Computed values

## AlGa3N2P2 [P3m1]
DFT-PBEsol results
V/N: 15 Å³ per atom

## GaAl$_2$PAs$_2$ [Imm2]
DFT-PBE results
V/N: 23 Å³ per atom

## ordered Cd$_{0.25}$Zn$_{0.75}$O [Cm]
MACE-MPA-0 (machine-learned potential) results
V/N: 13 Å³ per atom

## dhcp Co [P63/mmc]
DFT-PBE results
V/N: 11 Å³ per atom
measured: Co (Fm-3m): volume 11.13 Å³/atom (291 K, diffraction)

## face-centered cubic Li
LAK results
V/N: 21 Å³ per atom
measured: volume 21.35 Å³/atom (diffraction)

## ZrSnSe$_4$ [P2/m]
PBE+D3(BJ) results
V/N: 25 Å³ per atom

## zinc-blende InAs [F-43m]
DFT-PBEsol results
V/N: 28 Å³ per atom
measured: volume 27.79 Å³/atom (diffraction)

## FeB [Pnma]
MACE-MPA-0 (machine-learned potential) results
V/N: 8 Å³ per atom
measured: volume 8.23 Å³/atom (300 K, diffraction)

## Co$_2$Pt$_3$CuAl$_6$ [Pmm2]
DFT-PBEsol results
V/N: 13 Å³ per atom

## Nb$_2$SiN [P4/mmm]
PET-MAD-S 1.6 (machine-learned potential) results
V/N: 14 Å³ per atom

## ordered Cd$_{0.75}$Zn$_{0.25}$Se [P-43m]
DFT-PBE results
V/N: 28 Å³ per atom

## BaCaRe2H18 [P-3m1]
DFT-PBE results
V/N: 9 Å³ per atom